* Sn<sub>3</sub>Rh<sub>2</sub>Li<sub>3</sub> (R3m, rhombohedral): derived from ABINIT (r2SCAN) and from the RPA on the volume (on r2SCAN's orbitals) relative contraction on going to the RPA 2.0 %
* Ba2PtH6 (Cmce): HSE06 hybrid DFT computed direct band gap 2.72 eV
* LiNbO3-type magnesium metastannate: AFQMC on the volume (with the RPA's size correction) AFQMC equilibrium volume 11.07 Å3/atom, AFQMC volume correction -0.4 %, AFQMC bulk modulus 179.3 GPa
* NaSrP (P-62m): r2SCAN meta-GGA net magnetic moment μ 0.00 μB/atom
* AlNaSiO<sub>4</sub> (Pca2<sub>1</sub>, orthorhombic): r2SCAN+rVV10 B<sub>0</sub> 62 GPa [measured: AlNaSiO4 (calcium ferrite type, Pnma): bulk modulus = 220 GPa]
* AgGaSe<sub>2</sub>O<sub>8</sub> (0001) surface (R-3, rhombohedral): r2SCAN+rVV10 surface energy σ 0.35 J m⁻²
* TlMoTi<sub>2</sub> (P4/mmm, tetragonal): DFT-LDA net magnetic moment μ 0.00 μB/atom
* AgCu<sub>7</sub> (Pmmm, orthorhombic): r2SCAN meta-GGA B<sub>0</sub> 151 GPa
* CdAl4Sb4S (I-4), (120) surface: r2SCAN+rVV10 ionisation energy 4.87 eV
* ordered CdSe<sub>0.75</sub>S<sub>0.25</sub> (Pmn2<sub>1</sub>, orthorhombic): derived from G0W0@HSE06 G₀W₀ quasiparticle gap opening relative to HSE06 0.49 eV
* Sn<sub>3</sub>Sr<sub>4</sub>O<sub>10</sub> (Cmce, orthorhombic): r2SCANh net magnetic moment μ 0.00 μB/atom
* antifluorite Rb2Se (Fm-3m), (211) surface: r2SCAN meta-GGA surface energy σ 0.29 J m⁻²
* V<sub>6</sub>O<sub>11</sub> (P-1, triclinic): r2SCAN+U+rVV10 elastic shear modulus 98 GPa, modulus of elasticity 254 GPa
* BaHf(PO4)2 (C2/m): r2SCAN+rVV10 net magnetic moment μ 0.00 μB/atom
* Sn<sub>3</sub>PdBa (I4mm, tetragonal): r2SCAN meta-GGA calculated density 7.29 g/cc, energy relative to competing phases -55 meV atom⁻¹, cohesive energy 3.86 eV/atom, total density of states (TDOS) at E<sub>F</sub> 0.35 per eV per atom
* Ba<sub>2</sub>SrB<sub>2</sub>O<sub>6</sub> (11-2) surface (C2/m, monoclinic): r2SCAN meta-GGA surface energy σ 0.45 J m⁻²
* Rh2O3(II)-type alumina: r2SCANh atomic volume 8.2 Å3/atom [measured: Al2O3 (R-3c): volume = 8.50 Å³/atom (diffraction)]
* manganese ferrite (MnFe<sub>2</sub>O<sub>4</sub>) (Imma, orthorhombic): r2SCAN+U B<sub>0</sub> 182 GPa [measured: MnFe2O4 (spinel, Fd-3m): bulk modulus = 185 GPa]
* FeMo<sub>6</sub>Ta<sub>5</sub> (Immm, orthorhombic), element: Fe: r2SCAN meta-GGA site-to-site spread in ⁵⁷Fe isomer shift (δ<sub>max</sub> − δ<sub>min</sub>) 0.00 mm/s, QS of ⁵⁷Fe 0.07 mm/s
* Ag<sub>4</sub>NaF<sub>5</sub> (I4/m, tetragonal): r2SCAN+rVV10 net magnetic moment μ 0.00 μB/atom
* SnMn<sub>2</sub>CaO<sub>6</sub> (P4<sub>2</sub>/n, tetragonal): r2SCAN+U atomic volume 11.1 Å3/atom
* SrCaGe (Pnma), (102) surface: r2SCAN meta-GGA surface energy σ 0.77 J m⁻²
* CdSr<sub>2</sub>As<sub>2</sub> (Cmc2<sub>1</sub>, orthorhombic): HSE06+D3 net magnetic moment μ 0.00 μB/atom
* TaHf<sub>2</sub>Ge<sub>2</sub> (201) surface (P4/mbm, tetragonal): r2SCAN meta-GGA workfunction 4.34 eV
* AlSb<sub>2</sub>Se<sub>2</sub>Cl<sub>4</sub> (P-1, triclinic): HSE06 hybrid DFT computed direct band gap 1.86 eV
* CaMn16O32 (Pm): r2SCAN+U maximum atomic magnetic moment μ<sub>max</sub> 3.25 μB, net magnetization 0.00 T, E(lowest non-FM order) − E(FM) -6 meV per magnetic atom
* ordered Hf<sub>0.5</sub>Ti<sub>1.5</sub>As (I4mm, tetragonal): r2SCAN meta-GGA net magnetic moment μ 0.00 μB/atom
* CoAs<sub>2</sub>O<sub>6</sub> (P-31m, trigonal): r2SCAN+U+rVV10 elastic shear modulus 90 GPa, modulus of elasticity 231 GPa
* lithium dihydrogen phosphate (LiH<sub>2</sub>PO<sub>4</sub>) (Pna2<sub>1</sub>, orthorhombic): the RPA on the volume (on r2SCAN's orbitals) RPA equilibrium volume 10.19 Å3/atom [measured: volume = 10.29 Å³/atom (diffraction)]
* orthorhombic perovskite scandium chromite: r2SCAN+U+rVV10 calculated density 4.87 g/cc
* Mg<sub>2</sub>CaP<sub>2</sub> (P-3m1, trigonal): diffusion Monte Carlo on cohesion (with LDA's fixed nodes, against r2SCAN) DMC correction to E<sub>coh</sub> -0.15 eV/atom
* Al<sub>2</sub>MgSe<sub>2</sub>S<sub>2</sub> (R-3m, rhombohedral): r2SCAN meta-GGA calculated density 3.09 g/cc, energy relative to competing phases -1 meV atom⁻¹, cohesive energy 4.12 eV/atom